Q: What does r2SCAN+rVV10 give for Sn2BiTe4 (Fdd2)?
A: The plasma frequency is 1.87 eV, the rms Fermi velocity is 3.80 ×10⁵ m/s, the resistivity times mean free path is 56.2 ×10⁻¹⁶ Ω m², the lowest plasma frequency is 1.53 eV, the highest plasma frequency is 2.04 eV and the resistivity times mean free path along best axis is 47.8 ×10⁻¹⁶ Ω m².

Q: What does DFT (r2SCAN) give for Pd2PtB (Imm2)?
A: The formation energy is -0.24 eV per atom.

Task: estimate the DFT (r2SCAN) result for BaCo4As12 (Im-3).
Answer: net magnetic moment 0.12 μB per atom

Q: What does DFT (r2SCAN) give for ScCaB4 (P6/mmm)?
A: The permittivity at 633 nm (ε1) is 4.4 and the permittivity at 633 nm (ε2) is 7.4.

Task: estimate the DFT (r2SCAN) result for W3V3B8 (Pmm2).
Answer: states at Fermi level with spin-orbit coupling 0.33 per eV per atom and cohesive energy with spin-orbit coupling 6.77 eV/atom

Q: What does r2SCAN+rVV10 give for ZnTlKCl4 (P2_1/m)?
A: The field gradient Vzz (K) is -1.54 ×10²¹ V/m², the field gradient's asymmetry (K) is 0.30, the quadrupole coupling size (K) is 2.25 MHz, the highest NQR line (K) is 1.14 MHz, the field gradient Vzz (Tl) is -3.67 ×10²¹ V/m² and the field gradient's asymmetry (Tl) is 0.09.

Task: estimate the DFT (r2SCAN) result for ScTaFe2 (Fm-3m).
Answer: interband ε2 (3 eV) 25 and interband ε2 (5 eV) 14

Task: estimate the DFT (r2SCAN) result for SrPd7Sb2P2 (C2/m).
Answer: interband ε2 (3 eV) 8.9 and interband ε2 (5 eV) 6.2

Task: estimate the DFT (r2SCAN) result for VPd2Au6 (C2/m).
Answer: sizes of spin moments (with spin-orbit coupling, V) 2.23 μB

Q: What does r2SCAN+rVV10 shifted to the HSE06 gap give for InY2CsSe4 (P-6m2)?
A: The computed onset above band gap is 0.81 eV, the onset of direct absorption at 10 per μm is 3.13 eV, the direct absorption at 589 nm is 0.00 per μm and the efficiency of an ideal solar cell 0.5 μm thick by direct absorption is 6.3 %.

Task: estimate the r2SCAN+rVV10 result for RbSeS4 (P-1).
Answer: hole mass (at 4° from the normal to the ab plane) 1.1 m_e, hole mass (at 19° from [110]) 1.5 m_e and hole mass (at 4° from [1−10]) 6.3 m_e

Q: What does r2SCAN+rVV10 give for Bi2In2Sr (P6_3/mmc) (remark: metallic, and in good metals electrons carry most of the heat)?
A: The bulk over shear modulus is 1.84, the longitudinal sound speed is 3.05 km/s, the transverse sound speed is 1.71 km/s, the mean sound speed is 1.90 km/s, the Debye temperature is 172 K and the minimum lattice thermal conductivity is 0.33 W/(m K).

Task: estimate the r2SCAN+rVV10 result for InCaP (Pnma).
Answer: electron mass (along a) 0.76 m_e, electron mass (along b) 0.79 m_e and electron mass (along c) 1.4 m_e

Task: estimate the DFT (r2SCAN) result for FeMo2Ta3 (P4/mmm).
Answer: log moment slope with log volume 3.12 and hydrostatic bulk modulus 224 GPa

Q: What does DFT (r2SCAN) give for PtNbSi (P-62m)?
A: The volume is 15.2 Å³ per atom.
When PtNbSi (Pnma) is measured, the volume is 15.00 Å³/atom (diffraction).

Task: estimate the DFT (r2SCAN) result for Mg4Pd15Cu (P4/mmm).
Answer: plasma frequency 5.07 eV, rms Fermi velocity 3.86 ×10⁵ m/s, resistivity times mean free path 9.31 ×10⁻¹⁶ Ω m², lowest plasma frequency 4.77 eV, highest plasma frequency 5.22 eV and resistivity times mean free path along best axis 8.93 ×10⁻¹⁶ Ω m²

Q: What does DFT (r2SCAN) give for Y2PdPt5 (Pbam)?
A: The nearest neighbours (Y–Pd) is 2.87 Å and the nearest neighbours (Pt–Pt) is 2.88 Å.

Q: What does DFT (r2SCAN) give for Ca3C3Se (P-6m2)?
A: The volume is 19.0 Å³ per atom.

Q: What does DFT (r2SCAN) give for Ta2HfC3 (Immm)?
A: The bulk modulus is 309 GPa.

Q: What does DFT (r2SCAN) give for In5Rh2 (C2/m)?
A: The shear modulus is 33.5 GPa, the Young's modulus is 89.9 GPa, the Poisson ratio is 0.34, the density is 9.10 g/cm³, the hydrostatic bulk modulus is 94.5 GPa and the universal anisotropy index is 1.9.

Q: What does r2SCAN shifted to the HSE06 gap + SOC give for NaBaIrH6 (F-43m)?
A: The onset of direct absorption at 10 per μm is 5.43 eV, the direct absorption at 589 nm is 0.00 per μm and the efficiency of an ideal solar cell 0.5 μm thick by direct absorption is 0.0 %.

Task: estimate the r2SCAN+rVV10 result for tin-119 Mössbauer spectra of Sn2P2O7 (stannous pyrophosphate) (P-1).
Answer: mean isomer shift against CaSnO3 or SnO2 3.34 mm/s

Task: estimate the hybrid DFT (HSE06) result for SmPmRb2Te4 (P2/m) (remark: 4f levels left out).
Answer: computed least direct gap 1.90 eV, computed band gap with spin-orbit coupling 1.61 eV and computed least direct gap with spin-orbit coupling 1.61 eV

Q: What does DFT (r2SCAN) give for TiCuAu4 (Pmmm)?
A: The bulk modulus is 153 GPa.